First-principles data

Calculations on the (001) surface of BaTeO4 (P21/c) (13.5 Å film) with sX-LDA yield a theoretical direct band gap of 4.096 eV.
Calculations on the (001) surface of Sn₃Se₄ (C2/m) (6.2 Å film) with HISS yield a theoretical direct band gap of 2.060 eV.
With HISS+SOC, we obtain for the (112̄0) surface of MgCdSTe (R3m) (8.6 Å film) a theoretical direct band gap of 2.707 eV.
With PBEsol, we obtain for InAl2As2Sb (I-4m2) a theoretical direct band gap of 0.637 eV.
Calculations on the (11-20) surface of KLi2As (R-3m) (11.0 Å film) with HISS yield a theoretical direct band gap of 1.176 eV.
With GAM, we obtain for the (010) surface of ScNbO₄ (C2/c) (10.5 Å film) (remark: doubtful: the cells may differ in a second way, such as a distortion that only some of them made, so their differences needn't come from the stated change) a theoretical direct band gap of 3.419 eV. Experimentally, bulk ScNbO4 (monoclinic wolframite-type, P2/c) has a band gap of 4.8 eV (powder, UV-vis diffuse reflectance).
Calculations on the (010) surface of Al₅NP₃As (Imm2) (5.7 Å film) with HSE12 yield a theoretical direct band gap of 0.942 eV.
Calculations on a film with its surfaces parallel to the (110) planes of PbSbO₂I (about 11 Å thick (on the ordered crystal's own axes), with Br for the outermost I) with HISS yield a theoretical direct band gap of 3.674 eV.
With GW (G0W0@PBE), we obtain for the (010) surface of Li₂BrI (Cm) (6.5 Å film) (remark: doubtful) a theoretical direct band gap of 7.371 eV.
Calculations on the (100) surface of Hg3Zn2Te5 (I-4m2) (6.7 Å film) with PBEsol yield a theoretical direct band gap of 0.952 eV.
Calculations on the (010) surface of AuGaSe₂ (Pna2₁) (12.8 Å film) with r2SCAN yield a theoretical direct band gap of 2.209 eV.
With PBEsol+D3(BJ), we obtain for the (100) surface of InGa2AsSb2 (Imm2) (8.6 Å film) a theoretical direct band gap of 0.877 eV.
With HSE06, we obtain for the (100) surface of AgAlO2 (Pna21) (13.4 Å film) a theoretical direct band gap of 2.395 eV.
With r2SCAN+rVV10, we obtain for the (100) surface of CaMgGe (Pnma) (11.1 Å film) a theoretical direct band gap of 0.302 eV.
Calculations on In2GaAs3 (C2221) with HSEsol yield a theoretical direct band gap of 0.540 eV.
With HSE06, we obtain for the (112̄0) surface of Ge₅S₂Se₂Te (R3m) (7.8 Å film) a theoretical direct band gap of 1.461 eV.
With HSE06+D3(BJ), we obtain for BiSF (Pnma) a theoretical direct band gap of 2.764 eV.
Calculations on the (110) surface of CdZnS2 (Pmn21) (3.4 Å film) with HSE06 yield a theoretical direct band gap of 3.393 eV.
With HSE06, we obtain for the (112̄0) surface of In₃GaP₂Sb₂ (R3m) (8.6 Å film) a theoretical direct band gap of 1.635 eV.
With PBEsol, we obtain for a film with its surfaces parallel to the (010) planes of Mg₅CdS₆ (about 11 Å thick ({110} on the underlying cubic axes), with Se for the outermost S) a theoretical direct band gap of 0.941 eV.
Calculations on the (100) surface of PbO₂ (Pnnm) (12.5 Å film) with LDA yield a theoretical direct band gap of 0.384 eV.
Calculations on the (010) surface of FrZnI₃ (Cmc2₁) (14.7 Å film) with HSE06 yield a theoretical direct band gap of 4.083 eV.
With HSE06, we obtain for the (110) surface of Na₂Tl₃Br₅ (C2/m) (8.4 Å film) a theoretical direct band gap of 3.924 eV.
Calculations on the (100) surface of K2TlPO4 (Imm2) (8.5 Å film) with LDA yield a theoretical direct band gap of 1.924 eV.
Calculations on the (100) surface of HgTl₄S₂ (P1̄) (11.6 Å film) with HSE06 yield a theoretical direct band gap of 1.845 eV.
Calculations on RbAg₂Cl₃ (Immm) with r2SCAN yield a theoretical direct band gap of 2.700 eV.
Calculations on the (010) surface of InGaBP₃ (Cm) (5.5 Å film) with LDA yield a theoretical direct band gap of 0.604 eV.
Calculations on the (100) surface of Al₅P₂As₃ (C2) (17.7 Å film) with HISS+SOC yield a theoretical direct band gap of 1.314 eV.
With HISS, we obtain for the (010) surface of Cu₂CdSiS₃Se (Cm) (3.9 Å film) a theoretical direct band gap of 3.467 eV.
Calculations on Sn2TeS6 (P-31m) with TM yield a theoretical direct band gap of 1.571 eV.
Calculations on the (101̄0) surface of MgO (P6₃mc) (11.3 Å film) with BLYP yield a theoretical direct band gap of 2.022 eV. Measurements on bulk MgO (magnesia, Fm-3m) find a band gap of 7.8 eV.
Calculations on the (112̄0) surface of OsTlO₃ (R3̄) (10.9 Å film) with HSE06 (remark: doubtful: the gap is so narrow that the bands may be crossed or inverted) yield a theoretical direct band gap of 0.046 eV.